We ran GW (G0W0@PBEsol) on AgCu7O4 (space group C2/m, monoclinic) and found that its computed energy band gap is 1.05 eV.
When VSe (space group Cmcm, orthorhombic) is calculated with SevenNet-l3i5 (machine-learned potential) (remark: doubtful: it relaxed to a cell whose proportions differ from the given one's by over 8%), the volume per atom is 17.8 A^3/atom. In the lab, VSe (P63/mmc) shows a volume of 16.59 Å³/atom (diffraction).
When h-BN (space group P63/mmc) (-2.4% uniaxial strain along [1-100], other dimensions held) is calculated with HSE06@PBE, the computed energy band gap is 4.88 eV. In experiments on unstrained BN (hexagonal, P63/mmc), the band gap is 6.4 eV (approximate).
We ran LDA on SnZrS2Se2 (space group P2/m, monoclinic) and found that its density of electronic states g(E) within roughly 0.2 eV on either side of the Fermi level is 0.222 states/eV per atom.